* full-Heusler SnNiRh2, (110) facet, d_slab = 6.5 Å: r2SCAN meta-GGA density of states within about 0.2 eV of the Fermi level 0.640 states/eV per atom, spin polarisation near the Fermi level -49.40 %, largest spin moment on one atom 1.047 μB
* Mg2Ru2Sn intermetallic (P4/mbm): r2SCAN meta-GGA lattice constant a 6.587 Å, lattice constant c 4.203 Å, density 6.729 g/cm³, mean distance to the nearest neighbour 2.625 Å, shortest distance between two atoms 2.436 Å
* Y2IrNi (P21/m), (100) surface, 5.2 Å film: HSE06 hybrid DFT calculated band gap 0.00 eV
* Y2Pt9Sb (yttrium platinum antimonide) (P4/mmm), Bi-on-Sb substitution (BiSb), 1/4 substitution: optPBE-vdW (remark: doubtful: it includes the strain energy of another functional's geometry) substitution energy 0.53 eV
* OsRuP4 (osmium ruthenium phosphide) (P2/m), (110) facet, d_slab = 5.0 Å: BLYP electron affinity 4.28 eV
* Rh2HoB2C (I4/mmm), (100) facet, d_slab = 3.7 Å: r2SCAN meta-GGA (remark: not the ground state; doubtful) density of states within about 0.2 eV of the Fermi level 0.744 states/eV per atom
* Cs2ZrO3 (cesium zirconium oxide) (Cmcm), neutral O vacancy (VO) (6-fold site), pure-element reservoirs, 36-atom supercell: SevenNet-l3i5+D3(BJ) (machine-learned potential) formation energy 5.83 eV
* WFePt2 intermetallic (P4/mmm): WC density of states within about 0.2 eV of the Fermi level 0.591 states/eV per atom, mean Fermi velocity 4.531 10⁵ m/s, spin polarisation near the Fermi level -34.17 %, largest spin moment on one atom 2.979 μB
* In4AlP4Sb (Cm), neutral Al interstitial, 30-atom cell: DFT (PBEsol) calculated gap between filled and empty levels 0.000 eV
* Pb4SSe2Te (P4/mmm): r2SCAN meta-GGA lattice constant a 4.420 Å, lattice constant c 12.38 Å
* In2GaAl2N5 (indium gallium aluminum nitride) (I-4m2), neutral Al on the In site (AlIn), 50-atom supercell: HSE06 hybrid DFT calculated widest gap near the Fermi level 2.239 eV, calculated gap between filled and empty levels 2.239 eV
* W6Ni7 intermetallic (R-3m): EAM (force field) lowest optical phonon at the zone centre (negative if imaginary) 68.25 cm⁻¹
* MgHf3N (magnesium hafnium nitride) (Cmcm), As-on-N substitution (AsN), 16.7% As-doped: r2SCAN meta-GGA density of states within about 0.4 eV of the Fermi level 0.501 states/eV per atom
* TlCuHfS3 (thallium copper hafnium sulfide) (Cmcm): PET-OMAD-S (machine-learned potential) formation energy -1.04 eV/atom
* La4InGa2 intermetallic (R-3m), (10-11) facet, d_slab = 4.5 Å: r2SCAN meta-GGA work function 2.36 eV
* Sr2SnO4 (strontium tin oxide) (P4_2/ncm), Lu-on-Sr substitution (LuSr), 1/8 substitution: r²SCAN+D3(BJ)-ATM calculated widest gap near the Fermi level 3.142 eV, calculated gap between filled and empty levels 0.000 eV [expt.: undoped Sr2SnO4 (Cmce): optical gap = 4.6 eV (roughly, at an unstated temperature, by optical absorption)]
* BaRuPtO6 (barium ruthenium platinum oxide) (P312), (11-20) facet, d_slab = 7.9 Å: DFT (PBEsol) work function 5.51 eV
* CaIr2Zn4 intermetallic (I4/mmm): PET-OMAD-S (machine-learned potential) (remark: without LO-TO splitting) highest zone-center phonon 269 cm-1
* MoWPd2Pt2 intermetallic (Pmm2): HSE06 hybrid DFT calculated band gap 0.00 eV
* As2Te3, Cl substituting for Te (3-fold site) in a sheet, 8.33% Cl: HSE06 hybrid DFT (remark: doubtful) work function 4.47 eV
* OsO2Cl2, F substituting for Cl in a sheet, 1 in 8: HSE06 hybrid DFT (remark: doubtful: the cells may be in different spin or electronic states, so their differences needn't come from the stated change) net spin moment of the cell 4.5 μB
* In5AsSb4 (Imm2): PET-OMat-S+D3(BJ) (machine-learned potential) lowest optical phonon at the zone centre (negative if imaginary) 26.74 cm⁻¹
* Rb2LiVS4 (rubidium lithium vanadium sulfide) (Fddd), (010) facet, d_slab = 16.3 Å: HSE06 hybrid DFT surface energy 0.21 J/m2
* Zn2Cd3S3Se2 (Imm2), (100) facet, d_slab = 8.1 Å: DFT (PBEsol) surface energy 0.39 J/m2